With r2SCAN+D3(BJ), we obtain for Hf3SSe2Te3 [P3m1] (-3% biaxial strain in the (0001) plane) a volume of 26 Å³/atom.
Calculations on Pd2CuSn2 [P-3m1] with r2SCAN+SOC yield a volume of 18 Å³/atom.
With DFT-r2SCAN, we obtain for Rb3AgMg4Sb4 [I4mm] a volume of 33 Å³/atom.
Calculations on tetragonal Mg2YPd2 [I4/mmm] with HISS yield a volume of 20 Å³/atom.
Calculations on tetragonal TiNi2B2 [I4/mmm] with SevenNet-l3i5 (machine-learned potential) yield a volume of 9 Å³/atom.
Calculations on TaS2H [R3m] with DFT (LDA) yield a volume of 14 Å³/atom.
With DFT-r2SCAN, we obtain for trigonal Al3PSb2 [P3m1] (+0.8% uniaxial strain parallel to [0001]) a volume of 26 Å³/atom.
Calculations on beta-Co2As2O7 [C2/m] (under 15 GPa) with DFT-PBEsol yield a volume of 11 Å³/atom. Measurements on Co2As2O7 (P-1) at ambient pressure find a volume of 11.81 Å³/atom (295 K, diffraction).
Calculations on monoclinic Ba2SrZnS4 [P2/m] with r2SCAN+SOC yield a volume of 28 Å³/atom.
Calculations on CrB-type ZrSi with DFT (LDA) yield a volume of 17 Å³/atom. When it is measured, the volume is 17.49 Å³/atom (diffraction).
With r2SCAN+rVV10, we obtain for full-Heusler MnCo2Al (+1.2% (111) biaxial strain) a volume of 11 Å³/atom.
Calculations on tetragonal SrLa2S2F4 [I4/mmm] (-0.5% (001) biaxial strain) with DFT-HSE06 yield a volume of 18 Å³/atom.